First-principles data

Crystal; Space group; System; Theory; Result; lab value
KTe3O6F; R-3; -; r2SCAN; "calculated widest band gap in the vicinity of the Fermi level 3.674 eV; calculated energy gap between occupied and unoccupied states 3.674 eV"; -
In4GaAl3P8; Cm; Tl substituting for Al (site 2 of 2), 1 in 6; PBEsol; "calculated widest band gap in the vicinity of the Fermi level 1.138 eV; calculated energy gap between occupied and unoccupied states 1.138 eV"; -
RbZn2BO3Br2; R32; V_Br^0 center, 36-atom supercell; HSE06; "calculated widest band gap in the vicinity of the Fermi level 3.237 eV; calculated energy gap between occupied and unoccupied states 1.319 eV; net spin magnetisation per cell 1 Bohr magnetons; largest local spin magnetic moment μ_spin 0.118 Bohr magnetons"; undoped RbZn2BO3Br2 (R32): optical gap = 5.79 eV (UV absorption edge)
CrI3; P-31m; H_i^0 center, 24-atom supercell; MS1; "calculated widest band gap in the vicinity of the Fermi level 1.147 eV; calculated energy gap between occupied and unoccupied states 0.000 eV"; undoped CrI3 (phase not stated): optical gap = 1.3 eV (single crystal, 1.5 K, absorption edge, in saturating magnetic field, optical absorption)
Y2Sc3InN6; P3m1; O_N center (site 2 of 6), 1 of 18 replaced; HSE06; "calculated widest band gap in the vicinity of the Fermi level 1.401 eV; calculated energy gap between occupied and unoccupied states 0.000 eV"; -
zinc-blende InAs; F-43m; B_In center, 3.7% B doping; HSE06; "calculated widest band gap in the vicinity of the Fermi level 0.506 eV; calculated energy gap between occupied and unoccupied states 0.506 eV"; undoped InAs (F-43m): band gap = 0.36 eV
CdHgZn2Te4; Pmm2; Zn_Cd^0 center, 32-atom supercell; DD-RSH-CAM; "calculated widest band gap in the vicinity of the Fermi level 1.508 eV; calculated energy gap between occupied and unoccupied states 1.508 eV"; -
CsZn4P3; P4/mmm; Cd substituting for Zn, 1 in 16; CAM-B3LYP; "calculated widest band gap in the vicinity of the Fermi level 3.409 eV; calculated energy gap between occupied and unoccupied states 3.409 eV"; -
Sr2MnTe2F2; P-4m2; Cu_Mn center, 1 of 4 replaced; HSEsol; "calculated widest band gap in the vicinity of the Fermi level 1.997 eV; calculated energy gap between occupied and unoccupied states 0.000 eV; net spin magnetisation per cell 4 Bohr magnetons; largest local spin magnetic moment μ_spin 4.505 Bohr magnetons"; -
MgGeP2; I-42d; Mo substituting for Ge, 1 in 10; MVS; "calculated widest band gap in the vicinity of the Fermi level 0.926 eV; calculated energy gap between occupied and unoccupied states 0.336 eV"; undoped MgGeP2 (sphalerite, F-43m): band gap = 2.0 eV
CoAlCl6; -; Rh substituting for Co in a sheet, 1 in 4; HSE06; "calculated widest band gap in the vicinity of the Fermi level 3.329 eV; calculated energy gap between occupied and unoccupied states 3.329 eV"; -
Ga5AlAs5Sb; Pm; -; DSH; "calculated widest band gap in the vicinity of the Fermi level 1.223 eV; calculated energy gap between occupied and unoccupied states 1.223 eV"; -
Fr2SiCl6; Fm-3m; V_Cl^0 center, 36-atom supercell; HSE06; "calculated widest band gap in the vicinity of the Fermi level 2.660 eV; calculated energy gap between occupied and unoccupied states 1.693 eV; net spin magnetisation per cell 1 Bohr magnetons; largest local spin magnetic moment μ_spin 0.271 Bohr magnetons"; -
B2PSb; R3m; -; r2SCAN; "calculated widest band gap in the vicinity of the Fermi level 0.435 eV; calculated energy gap between occupied and unoccupied states 0.435 eV"; -
AgZn2GaSe4; Pm; Cd_Ga center, 1 of 4 replaced; r2SCAN; "calculated widest band gap in the vicinity of the Fermi level 0.370 eV; calculated energy gap between occupied and unoccupied states 0.000 eV"; -
beta-InSe; -; B_Se center, 1 of 16 replaced; rVV10; "calculated widest band gap in the vicinity of the Fermi level 0.295 eV; calculated energy gap between occupied and unoccupied states 0.000 eV"; undoped InSe (P63/mmc): band gap = 1.28 eV